simple cubic elemental bismuth [Pm-3m] by DFT (r2SCAN) -> density of electronic states g(E) within roughly 0.2 eV on either side of the Fermi level 0.515 states/eV per atom, Fermi velocity averaged over the Fermi surface 17.76 10⁵ m/s
Ag3In3SnSb [Pm], +1.2% biaxial strain in the (010) plane by DFT (PBE) (remark: doubtful) -> density of electronic states g(E) within roughly 0.2 eV on either side of the Fermi level 0.371 states/eV per atom
Hf4C3N [Pm-3m] by DFT (r2SCAN) -> density of electronic states g(E) within roughly 0.2 eV on either side of the Fermi level 0.160 states/eV per atom
Ta3Sb2 [R-3m], on the lattice of V3Sb2 by DFT (r2SCAN) -> density of electronic states g(E) within roughly 0.2 eV on either side of the Fermi level 0.543 states/eV per atom
K2NiF4-type SRO214, -2.4% biaxial strain in the (001) plane, other dimensions held by DFT (PBE) -> density of electronic states g(E) within roughly 0.2 eV on either side of the Fermi level 0.429 states/eV per atom, average in-plane stress (tensile positive) -10.09 GPa
MnCoSn2 [Fm-3m], -2.4% biaxial strain in the (111) plane by DFT (PBEsol) (remark: not the ground state) -> density of electronic states g(E) within roughly 0.2 eV on either side of the Fermi level 0.767 states/eV per atom, Fermi velocity averaged over the Fermi surface 2.221 10⁵ m/s, spin polarisation near the Fermi level 41.46 %, largest atomic spin magnetic moment 0.247 Bohr magnetons, average in-plane stress (tensile positive) -1.318 GPa
Mn3SnC [Pm-3m], -1% biaxial strain in the (001) plane by DFT-LDA -> density of electronic states g(E) within roughly 0.2 eV on either side of the Fermi level 0.805 states/eV per atom, spin polarisation near the Fermi level -38.27 %, largest atomic spin magnetic moment 0.967 Bohr magnetons [expt.: unstrained Mn3SnC (cubic antiperovskite, Pm-3m): ordered moment = 2.4 μB (powder, for Mn, neutron diffraction)]
PtPd2NiSi4 [Pm], +3% biaxial strain in the (001) plane by DFT (r2SCAN) -> density of electronic states g(E) within roughly 0.2 eV on either side of the Fermi level 0.238 states/eV per atom
ZnFeO2 [P4/mmm], on the lattice of CdFeO2 by DFT-LDA -> density of electronic states g(E) within roughly 0.2 eV on either side of the Fermi level 0.595 states/eV per atom, Fermi velocity averaged over the Fermi surface 3.473 10⁵ m/s, spin polarisation near the Fermi level -58.07 %, largest atomic spin magnetic moment 2.717 Bohr magnetons
Sr2Fe2O5 [P4/mmm] by rVV10 -> density of electronic states g(E) within roughly 0.2 eV on either side of the Fermi level 0.322 states/eV per atom, spin polarisation near the Fermi level -73.71 %, largest atomic spin magnetic moment 3.220 Bohr magnetons [expt.: Sr2Fe2O5 (Pnma): ordered moment = 4.5 μB (for Fe, 77 K)]
Hg5Sn [R32], +3% uniaxial strain along [0001] by r²SCAN+SOC -> density of electronic states g(E) within roughly 0.2 eV on either side of the Fermi level 0.343 states/eV per atom
TiNbN2 [P4/mmm], -2.4% biaxial strain in the (001) plane, other dimensions held by DFT (PBE) -> density of electronic states g(E) within roughly 0.2 eV on either side of the Fermi level 0.432 states/eV per atom, Fermi velocity averaged over the Fermi surface 8.093 10⁵ m/s
Pt2Mo-type VNi2 [Immm] by DFT (PBE) -> density of electronic states g(E) within roughly 0.2 eV on either side of the Fermi level 0.847 states/eV per atom, Fermi velocity averaged over the Fermi surface 3.527 10⁵ m/s
barium diazenide (BaN2) [C2/c], -3.6% uniaxial strain along [100], other dimensions held by DFT (PBEsol) -> density of electronic states g(E) within roughly 0.2 eV on either side of the Fermi level 0.461 states/eV per atom, energy relative to the unstrained structure 6.988 meV per atom, uniaxial stress (+ tensile, − compressive) -3.655 GPa
CoMoSi2 [P4/mmm] by DFT (r2SCAN) -> density of electronic states g(E) within roughly 0.2 eV on either side of the Fermi level 0.647 states/eV per atom, Fermi velocity averaged over the Fermi surface 4.088 10⁵ m/s
Rh2NiCu2Al5 [C2/m], -1.6% uniaxial strain along [010] by RPBE -> density of electronic states g(E) within roughly 0.2 eV on either side of the Fermi level 0.331 states/eV per atom, energy relative to the unstrained structure 2.350 meV per atom, uniaxial stress (+ tensile, − compressive) -3.295 GPa
KCuMoN2 [P-4m2], -1% uniaxial strain along [100] by DFT (PBE) -> density of electronic states g(E) within roughly 0.2 eV on either side of the Fermi level 0.575 states/eV per atom, energy relative to the unstrained structure 0.852 meV per atom, uniaxial stress (+ tensile, − compressive) -1.377 GPa
hexagonal vanadium diboride, -2% biaxial strain in the (0001) plane by BLYP -> density of electronic states g(E) within roughly 0.2 eV on either side of the Fermi level 0.481 states/eV per atom, Fermi velocity averaged over the Fermi surface 4.394 10⁵ m/s, energy relative to the unstrained structure 14.16 meV per atom, average in-plane stress (tensile positive) -14.22 GPa
InC [Fm-3m], on the lattice of InN by DFT (PBE) -> density of electronic states g(E) within roughly 0.2 eV on either side of the Fermi level 0.484 states/eV per atom, Fermi velocity averaged over the Fermi surface 8.176 10⁵ m/s
indium monophosphide (InP) [P6_3/mmc] by AM05 -> density of electronic states g(E) within roughly 0.2 eV on either side of the Fermi level 0.374 states/eV per atom, Fermi velocity averaged over the Fermi surface 6.615 10⁵ m/s
Zr6FeTe2 [P-62m], +3% biaxial strain in the (0001) plane, other dimensions held by DFT (PBE) -> density of electronic states g(E) within roughly 0.2 eV on either side of the Fermi level 0.763 states/eV per atom, energy relative to the unstrained structure 29.88 meV per atom, average in-plane stress (tensile positive) 7.101 GPa
Pd3AlPb2Br2 [Imm2], at 4.5 GPa by DFT (r2SCAN) -> density of electronic states g(E) within roughly 0.2 eV on either side of the Fermi level 0.333 states/eV per atom
CuSn3O4 [P4mm] by SCAN -> density of electronic states g(E) within roughly 0.2 eV on either side of the Fermi level 0.195 states/eV per atom
Pd2Ge [P63/mmc], at 6 GPa by SCAN -> density of electronic states g(E) within roughly 0.2 eV on either side of the Fermi level 0.470 states/eV per atom
tungsten digermanide (WGe2) [I4/mmm] by PBE+rVV10L -> density of electronic states g(E) within roughly 0.2 eV on either side of the Fermi level 0.263 states/eV per atom, Fermi velocity averaged over the Fermi surface 4.619 10⁵ m/s
Zr4CN3 [R-3m] by PW91 -> density of electronic states g(E) within roughly 0.2 eV on either side of the Fermi level 0.292 states/eV per atom
orthorhombic ruthenium diboride, +2% uniaxial strain along [001], other dimensions held by DFT (r2SCAN) -> density of electronic states g(E) within roughly 0.2 eV on either side of the Fermi level 0.196 states/eV per atom, energy relative to the unstrained structure 7.742 meV per atom, uniaxial stress (+ tensile, − compressive) 13.34 GPa
Ge4SnC3 [P3m1], +1% biaxial strain in the (0001) plane by GFN1-xTB (tight binding) -> density of electronic states g(E) within roughly 0.2 eV on either side of the Fermi level 0.131 states/eV per atom, energy relative to the unstrained structure 1.991 meV per atom, average in-plane stress (tensile positive) 2.015 GPa
ScTaPd6 [P4/mmm], +4.5% uniaxial strain along [001] by PW91 (remark: doubtful) -> density of electronic states g(E) within roughly 0.2 eV on either side of the Fermi level 0.237 states/eV per atom
ZrV [Cmmm] by vdW-DF-cx (remark: not the ground state) -> density of electronic states g(E) within roughly 0.2 eV on either side of the Fermi level 1.762 states/eV per atom, Fermi velocity averaged over the Fermi surface 3.392 10⁵ m/s, spin polarisation near the Fermi level -3.93 %, largest atomic spin magnetic moment 0.667 Bohr magnetons
ZrHfTi2Si4 [Pmmm] by BLYP -> density of electronic states g(E) within roughly 0.2 eV on either side of the Fermi level 0.515 states/eV per atom
ZrTiN2 [P4/mmm], -2.4% biaxial strain in the (001) plane, other dimensions held by DFT (PBEsol) -> density of electronic states g(E) within roughly 0.2 eV on either side of the Fermi level 0.382 states/eV per atom, Fermi velocity averaged over the Fermi surface 7.746 10⁵ m/s, energy relative to the unstrained structure 30.66 meV per atom, average in-plane stress (tensile positive) -20.13 GPa